Computed values

crystal & space group & case & experimental value & functional & remark & result \\
\hline
CaGa$_{4}$O$_{7}$ & C2/c & bromine atom occupying an oxygen lattice site (BrO) (site 3 of 4), substitution level 1/14 & - & HSE06 & - & computed widest gap near the Fermi level 3.813 eV; computed gap between filled and empty levels 0.000 eV \\
Ba$_{2}$In$_{2}$O$_{5}$ & Pmm2 & cadmium atom occupying an indium lattice site (CdIn) (6-fold site), Cd doping level: 25% & Ba2In2O5 (Ima2): optical gap 2.94 eV (at an unstated temperature, by diffuse reflectance spectroscopy, on a polycrystal) & TASK & doubtful & computed widest gap near the Fermi level 1.312 eV \\
TiSi3O8 & Pmmm & neutral Si vacancy (site 1 of 3), 36-atom cell & - & DD-RSH-CAM & doubtful & computed widest gap near the Fermi level 3.074 eV \\
Sr$_{2}$SnO$_{4}$ & P4$_{2}$/ncm & bismuth atom occupying a tin lattice site (BiSn), substitution level 1/4 & undoped Sr2SnO4 (Cmce): optical gap 4.6 eV (roughly, at an unstated temperature, by optical absorption) & HSE06 & - & computed widest gap near the Fermi level 1.783 eV; computed gap between filled and empty levels 0.000 eV \\
Cs$_{3}$CdH$_{5}$ & I4/mcm & neutral hydrogen vacancy defect (VH) (6-fold site), 36-atom simulation cell & - & HSE06 & - & computed widest gap near the Fermi level 2.594 eV; computed gap between filled and empty levels 0.832 eV; net spin moment of the cell 1 μB; largest spin moment on one atom 0.024 μB \\
BrCl & Cmcm & - & - & PBEsol+D3(BJ) & - & computed widest gap near the Fermi level 1.658 eV; computed gap between filled and empty levels 1.658 eV \\
beta-InSe & - & tantalum atom occupying a selenium lattice site (TaSe), substitution level 1/16 & undoped InSe (P63/mmc): band gap 1.28 eV & BEEF-vdW & doubtful: the moment doesn't fit the electron count, so bands are partly filled on this k-mesh & computed widest gap near the Fermi level 0.234 eV; computed gap between filled and empty levels 0.000 eV \\
ZnSiO3 & Ibam & Se substituting for O (site 1 of 3), 1 in 24 & - & HSE06 & - & computed widest gap near the Fermi level 4.500 eV; computed gap between filled and empty levels 4.500 eV \\
NaMgSb & P4/nmm & - & - & TM & - & computed widest gap near the Fermi level 1.100 eV; computed gap between filled and empty levels 1.100 eV \\
orthorhombic AgCNS & Pnnm & tellurium atom occupying a sulfur lattice site (TeS), substitution level 1/8 & AgCNS (C2/c): band gap 3.4 eV (powder, nanostructure, diffuse reflectance) & TM & - & computed widest gap near the Fermi level 2.177 eV; computed gap between filled and empty levels 2.177 eV \\
NaNbS$_{6}$ & Cc & neutral helium interstitial defect ($\mathrm{He_{i}}$), 32-atom simulation cell & - & SCAN & - & computed widest gap near the Fermi level 1.919 eV; computed gap between filled and empty levels 1.919 eV \\
β-KP$_{2}$BiSe$_{6}$ & - & neutral selenium vacancy defect (VSe) (site 2 of 6), 40-atom simulation cell & - & PBEsol & - & computed widest gap near the Fermi level 1.448 eV; computed gap between filled and empty levels 1.448 eV \\